DFT results

Compound  Symmetry  System  expt.  Functional  Remark  Result
t-selenium  -  +2% uniaxial strain along [11-20], other dimensions held  -  GLLB-SC  -  electron band mass 0.25 m0
GeBi2Sb2S7  P3m1  -  -  HSEsol  -  computed band gap Eg 0.92 eV
hexagonal Al2GeO6Zn  P-6m2  -  -  DFT (LDA)  doubtful: it includes the strain energy of another functional's geometry  ΔHf -2.40 eV atom⁻¹
monoclinic Hg2MnTe3  Cm  +3% shear strain between [010] and [001]  -  DFT (LDA)  -  largest local spin magnetic moment μ_spin 3.843 μ_B; strain energy 1.002 meV per atom; tangential stress 0.341 GPa
InAl6PAs6  Imm2  on the lattice of GaAl6PAs6  -  DFT-r2SCAN  -  computed band gap Eg 1.57 eV
trigonal PdReTe4  P-3m1  -  -  rev-vdW-DF2  -  average volume per atom 25.4 Å³/atom
rock-salt indium nitride  Fm-3m  on the lattice of ZrN  unstrained InN (Fm-3m): bulk modulus = 170 GPa  DFT-r2SCAN  -  B0 231 GPa
cubic F6FeK2Tl  Fm-3m  -  -  DFT-r2SCAN  -  magnetization M 0.00 μB/atom